Task: estimate the r²SCAN, with HSE06's ε∞ result for magnesium vanadium oxide (Mg$_{2}$VO$_{3}$) [P$\bar{3}$m1].
Answer: maximum zone-center phonon frequency with LO-TO splitting 715 1/cm and birefringence Δn at zero frequency 0.0339

Q: What does r2SCAN give for bismuth vanadium oxide (Bi$_{24}$V$_{2}$O$_{41}$) [P222]?
A: The electronic dielectric constant is 5.60, the frequency of the lowest-lying optical mode is 21 1/cm and the maximum zone-center phonon frequency with LO-TO splitting is 819 1/cm.

Q: What does r²SCAN+rVV10 give for La3Ir2Zn3 [Cmcm]?
A: The ΔE$_{f}$ is -0.6 eV/atom.

Q: What does Boltzmann equation in r²SCAN+D4, with Ga's mass set to 27 give for gallium sulfide (GaS) [R3m] (temperature: 300, mass of: Ga, mass: 27.0)?
A: The directionally averaged κ$_{L}$ at 300 K from the r2SCAN phonon BTE with one element's mass altered is 41.29 W m⁻¹ K⁻¹, the r2SCAN Boltzmann-transport lattice thermal conductivity κ$_{l}$ along the best-conducting direction at 300 K after mass substitution on one element is 60.42 W m⁻¹ K⁻¹, the lowest directional κ$_{L}$ at 300 K (r2SCAN, phonon BTE, mass of one element altered) is 3.03 W m⁻¹ K⁻¹, the ratio of maximum to minimum directional lattice thermal conductivity at 300 K from the Boltzmann transport equation with r2SCAN and an altered atomic mass for one element is 19.92, the direction-averaged κ$_{L}$ at 300 K without isotope scattering (r2SCAN phonon BTE, modified atomic mass for one element) is 43.14 W m⁻¹ K⁻¹ and the r²SCAN BTE mode-averaged phonon linewidth normalized by frequency at 300 K with mass substitution on one element is 0.54 %.

Task: estimate the r2SCAN result for TmNi3Ga2 [P6/mmm].
Answer: mass density 9.33 g/cm3, E$_{compound}$ − E$_{competing}$ phases 10 meV/atom and density of states at the Fermi level 0.44 per eV per atom

Task: estimate the Boltzmann equation in r²SCAN+rVV10 result for ThPtSn [F-43m].
Answer: off-diagonal fraction κ$_{OD}$/κ$_{L}$ at 300 K (BTE, r2SCAN) 2.00 %, κ$_{ph}$ anisotropy ratio (max/min, 300 K, r2SCAN-BTE) 1.00, lattice contribution to the thermal conductivity along the least conducting axis at 300 K, calculated by solving the BTE with the r²SCAN functional 4.46 W m⁻¹ K⁻¹, average phonon broadening relative to mode frequency at 300 K from the BTE with the r2SCAN functional 1.20 %, orientation-averaged phonon thermal conductivity at 300 K from r²SCAN Boltzmann transport calculations 4.46 W m⁻¹ K⁻¹ and orientationally averaged lattice contribution to the thermal conductivity for a crystallite size of 20 nm at 300 K (vdW-corrected r2SCAN) 2.1 W m⁻¹ K⁻¹

Task: estimate the r²SCAN+rVV10 result for the (001) facet of scandium hafnium antimonide (ScHfSb) [P4/nmm].
Answer: work function 2.9 eV

As measured, Cu2ZnSnS4 (I-4) has a thermal conductivity of 5.1 W/(m K) (single crystal, 295 K, 3-omega method).
Q: What does Boltzmann equation in the hybrid HSE06 give for kesterite Cu$_{2}$ZnSnS$_{4}$ (temperature: 300)?
A: The average κ$_{L}$ at 300 K (HSE06, BTE) is 8.52 W m⁻¹ K⁻¹, the lowest principal lattice thermal conductivity (LTC) at 300 K from an HSE06 phonon BTE calculation is 8.33 W m⁻¹ K⁻¹, the ratio of largest to smallest principal lattice thermal conductivity at 300 K from the phonon Boltzmann equation at the HSE06 level is 1.07 and the mode-averaged relative phonon linewidth ⟨Γ/ω⟩ (HSE06 + BTE, 300 K) is 2.78 %.

Task: estimate the r2SCAN result for copper gallium tin selenide (Cu$_{3}$Ga$_{3}$SnSe$_{8}$) [P$\bar{4}$].
Answer: bulk modulus B$_{0}$ 52 GPa

Q: What does r²SCAN+rVV10 give for the (10$\bar{1}$7) facet of Sm-type Li?
A: The surface energy per unit area is 0.6 J m⁻².

Task: estimate the r²SCAN+U result for fingerite (Cu$_{11}$V$_{6}$O$_{26}$).
Answer: ΔE$_{f}$ -1.6 eV/atom

Q: What does Meep, on r²SCAN give for scandium oxide (Sc$_{2}$O) [I4$_{1}$/amd]?
A: The WGP extinction ratio at 193 nm is 8.0 dB and the wire-grid polarizer transmittance at 193 nm is 21 %.

Task: estimate the r2SCAN result for thulium sulfide (TmS) [Fm$\bar{3}$m].
Answer: superconducting gap variation across the Fermi surface (r2SCAN, SOC-corrected where applicable) 60 %, r2SCAN London penetration depth λ$_{L}$ in the clean limit, including any SOC correction 36 nm, clean-limit coherence length (r2SCAN, with any SOC correction) 196 nm, λ × mean-squared phonon energy from r2SCAN (SOC correction included, if any) 202 meV² and ω$_{log}$ 11.3 meV

Q: What does Boltzmann equation in r²SCAN give for copper tantalum oxide (CuTaO$_{3}$) [C2/m]?
A: The off-diagonal fraction κ$_{OD}$/κ$_{L}$ at 300 K (BTE, r2SCAN) is 10.11 %, the κ$_{ph}$ anisotropy ratio (max/min, 300 K, r2SCAN-BTE) is 2.73, the lattice contribution to the thermal conductivity along the least conducting axis at 300 K, calculated by solving the BTE with the r²SCAN functional is 1.80 W m⁻¹ K⁻¹, the average phonon broadening relative to mode frequency at 300 K from the BTE with the r2SCAN functional is 3.22 % and the mean phonon thermal conductivity at 300 K calculated with the r2SCAN functional is 3.08 W m⁻¹ K⁻¹.

Q: What does strained cells' stresses (r²SCAN) give for Th$_{3}$PN$_{3}$ [R$\bar{3}$]?
A: The P-wave modulus (AMSET input) is 177 GPa.

Q: What does r2SCAN give for La2SbO [P4/nmm]?
A: The mass density is 6.64 g/cm3, the atomisation energy per atom is 5.64 eV/atom and the density of states at the Fermi level is 0.53 per eV per atom.

Q: What does strained cells' levels (r²SCAN, without spin-orbit coupling) give for SbS$_{2}$ [C2/m]?
A: The DP constant for holes is 1.9 eV.

Task: estimate the r2SCAN result for the (21$\bar{3}$7) facet of Ta-Nb-Mo compound Ta$_{2}$Nb$_{3}$Mo$_{2}$ [R$\bar{3}$m].
Answer: work function 3.8 eV

Task: estimate the r²SCAN+U result for magnesium nickel tungsten oxide (MgNi$_{2}$W$_{3}$O$_{12}$) [P2/c].
Answer: mass density 7.57 g/cm3 and E$_{compound}$ − E$_{competing}$ phases 0 meV/atom

Q: What does r2SCAN give for barium palladium antimonide (BaPdSb$_{2}$) [Cmcm]?
A: The G is 26 GPa and the Young's modulus is 67 GPa.

Task: estimate the r2SCAN result for strontium aluminum oxide (Sr$_{3}$Al$_{2}$O$_{6}$) [I4/mmm] (gap: HSE06, wavelength: 589, thickness: 500).
Answer: calculated Kane energy at the minimum direct band gap 0.00 eV

Q: What does r2SCAN give for La2Ni2Cd3 [Cmmm]?
A: The magnetization M is 0.0 μB per atom.

Task: estimate the r2SCAN result for the (111) facet of Zr-Ni-Cu compound Zr$_{2}$NiCu [P2$_{1}$/m] (without spin polarization).
Answer: surface energy per unit area 1.8 J m⁻²

Q: What does Boltzmann equation in r²SCAN, with Sc's mass set to 118.7 give for SrScIO$_{6}$ [P312] (temperature: 300, mass of: Sc, mass: 118.7)?
A: The directionally averaged κ$_{L}$ at 300 K from the r2SCAN phonon BTE with one element's mass altered is 5.71 W m⁻¹ K⁻¹, the r2SCAN Boltzmann-transport lattice thermal conductivity κ$_{l}$ along the best-conducting direction at 300 K after mass substitution on one element is 6.61 W m⁻¹ K⁻¹, the lowest directional κ$_{L}$ at 300 K (r2SCAN, phonon BTE, mass of one element altered) is 3.90 W m⁻¹ K⁻¹, the ratio of maximum to minimum directional lattice thermal conductivity at 300 K from the Boltzmann transport equation with r2SCAN and an altered atomic mass for one element is 1.69, the direction-averaged κ$_{L}$ at 300 K without isotope scattering (r2SCAN phonon BTE, modified atomic mass for one element) is 5.72 W m⁻¹ K⁻¹ and the r²SCAN BTE mode-averaged phonon linewidth normalized by frequency at 300 K with mass substitution on one element is 1.34 %.